Computed values

AcGaO$_3$ (space group Pm-3m) by r2SCAN+rVV10 → shear modulus 116 GPa, Young's modulus E 291 GPa
Hf$_3$Se$_5$ (space group P31m) by r2SCAN+D4 → shear modulus 15 GPa, Young's modulus E 38 GPa
MnZn$_5$ (space group Cmmm) by r2SCAN meta-GGA → shear modulus 44 GPa, Young's modulus E 115 GPa
Sr16HgCo7Te8O48 (space group P-1) by r2SCAN+U → shear modulus 55 GPa, Young's modulus E 145 GPa
Hf$_2$Ti$_3$Ge$_4$ (space group P2$_1$/c) by r2SCAN+rVV10 → shear modulus 96 GPa, Young's modulus E 236 GPa
Ti$_2$MoCu (space group Fm-3m) by r2SCAN meta-GGA → shear modulus 66 GPa, Young's modulus E 176 GPa
C40 CrSi$_2$ by r2SCAN meta-GGA → shear modulus 176 GPa, Young's modulus E 416 GPa [lab value: shear modulus = 153.3 GPa (single crystal), Young's modulus = 354.6 GPa (single crystal)]
Ho$_4$BiS$_2$ (space group Cmcm) by r2SCAN meta-GGA → shear modulus 40 GPa, Young's modulus E 104 GPa